Calculated properties

C (Fd-3m) by optB88-vdW -> G_VRH 504.4 GPa, VRH-averaged elastic modulus E 1081 GPa, c11 1018 GPa, c12 121.6 GPa, c44 545.8 GPa; vs observed: shear modulus = 540 GPa (diamond, 298 K, polycrystalline average), Young's modulus = 1000 GPa (diamond, type IIa), C11 = 1076.4 GPa (cubic, 298 K), C12 = 126 GPa (diamond), C44 = 576 GPa (cubic, single crystal)
HfZr₂SiO₈ (Amm2) by GGA-PBEsol -> mass density 6.760 g cm⁻³, average distance from each atom to its closest neighbor 1.913 Å, unit-cell parameter a 3.599 Å, length of lattice vector b 6.650 Å, length of lattice vector c 10.61 Å, avg. NN distance at the Si site (4 neighbors) 1.826 Å
Nb₅N₆ (P6₃/mcm), +3% biaxial strain parallel to (112̄0), zero out-of-plane strain by LDA -> strain energy 40.40 meV per atom, avg. in-plane stress (+ = tension) 19.13 GPa
WSeTe (P6₃mc), under biaxial strain of +1.5% in the (0001) plane by PBE+D3(BJ) -> lattice strain perpendicular to the (0001) planes -0.607 %
FeBi (Cmcm) by rSCAN (remark: not the ground state) -> magnetic moment 0.00 μ_B/atom
YSn₂Pb (P4/mmm) by PET-OMat-S (machine-learned potential) (remark: without LO-TO splitting) -> highest phonon wavenumber at q = 0 (without LO–TO splitting) 132 cm⁻¹
Cs6OBr4 (R-3c) by GGA-PBE -> mass density 3.748 g cm⁻³, average distance from each atom to its closest neighbor 3.206 Å, unit-cell parameter a 14.04 Å, length of lattice vector c 17.66 Å, mean first-shell distance at the Br site 3.808 Å
YSc₆InN₈ (C2/m) by r2SCAN+rVV10 -> calculated energy gap 0.79 eV
LaAlInN₃ (P3m1) by LDA -> calculated energy gap 0.52 eV
Hf2SiO (R-3m) by MACE-MPA-0 (machine-learned potential) (remark: doubtful: it relaxed to a cell whose proportions differ from the given one's by over 8%) -> lowest ω_opt(Γ) (< 0 if imaginary) 63.06 cm⁻¹
Ca3CrGaO6 (R-3c) by PBE+U -> magnetic moment 0.00 μ_B/atom
Sc (R3̄m), under biaxial strain of +2% in the (0001) plane by LDA -> cell volume per atom 23.1 A^3/atom; vs observed: unstrained Sc (P63/mmc): volume = 25.00 Å³/atom (diffraction)
HfZrSe₄ (I4̄m2) by PET-OMat-S (machine-learned potential) -> incompressibility 43 GPa
YAl2 (Fd-3m) by r²SCAN -> unit-cell parameter a 7.850 Å, mass density 3.923 g cm⁻³, average distance from each atom to its closest neighbor 2.935 Å, minimum first-shell coordination distance d_min of Y 3.255 Å, longest Y–neighbour distance in the first coordination sphere 3.399 Å; vs observed: a = 7.857 Å, density = 3.933 g/cm³ (X-ray density)
ScAlIn₂N₄ (P2/m), +2% biaxial strain parallel to (001), zero out-of-plane strain by GGA-PBE (remark: without LO-TO splitting) -> highest phonon wavenumber at q = 0 (without LO–TO splitting) 582 cm⁻¹
NaAg3Li4S4 (P-43m), +2% biaxial strain in the (001) plane by GGA-PBE -> mass density 3.674 g cm⁻³, average distance from each atom to its closest neighbor 2.630 Å, minimum first-shell coordination distance d_min of Li 2.604 Å, longest Li–neighbour distance in the first coordination sphere 2.656 Å, lattice strain perpendicular to the (001) planes -1.758 %